Computed values

| Crystal | Space group | Theory | Remark | ΔE<sub>f</sub> [eV atom⁻¹] | experiment |
|---|---|---|---|---|---|
| Bi<sub>7</sub>O<sub>5</sub>F<sub>11</sub> | C2 | r2SCAN | - | -2.20 | - |
| sodium magnesium fluoride NaMgF<sub>3</sub> | Pnma | PBE+D3 | - | -3.28 | formation enthalpy -1716 kJ/mol (298 K) |
| LuAg2 | I4/mmm | PET-OMat (a learned potential that was trained on PBE), at its own relaxed structure and not DFT's | - | -0.35 | - |
| calcium magnesium silicide CaMgSi | Pnma | BEEF-vdW | - | -0.43 | - |
| K<sub>2</sub>Si<sub>4</sub>O<sub>9</sub> | P6<sub>3</sub>/m | LAK | - | -2.84 | K2Si4O9 (phase not stated): formation enthalpy -1035 kcal/mol (298 K, crystalline, from the elements) |
| inverse spinel NiFe2O4 | Imma | vdW-DF-cx | - | -1.20 | NiFe2O4 (trevorite, Fd-3m): formation enthalpy -258.1 kcal/mol |
| Ba2V4Te3O18 | C2/c | BEEF-vdW | it relaxed far from the starting structure | -2.13 | - |
| cubic BaSnO3 | Pm-3m | r2SCAN+D4 | - | -2.52 | - |
| 1T-ZrS2 | P-3m1 | r2SCAN+D3 | - | -1.80 | formation enthalpy -138 kcal/mol, or -1.99 eV/atom (298 K) |
| antiferroelectric KCN | - | HSE06+D3 | - | -0.32 | KCN (Fm-3m): formation enthalpy -113 kJ/mol (298 K) |
| rhombohedral NiS | - | rVV10 | - | -0.37 | formation enthalpy -82 kJ/mol (millerite, 298.15 K) |
| Heusler SnTiNi<sub>2</sub> | - | LDA | - | -0.49 | formation enthalpy -187 kJ/mol (298 K, direct reaction calorimetry) |
| CdI2-type TiCl<sub>2</sub> | - | LAK | it relaxed far from the starting structure | -1.90 | formation enthalpy -123 kcal/mol (298 K) |
| rhombohedral CsGeCl<sub>3</sub> | - | PBE0 | - | -1.43 | - |
| Ti3GeC2 | P63/mmc | HSE06+D3 | - | -1.04 | - |
| γ-Si<sub>3</sub>N<sub>4</sub> | Fd-3m | r2SCAN | - | -1.11 | formation enthalpy -776 kJ/mol (powder, oxide melt drop solution calorimetry) |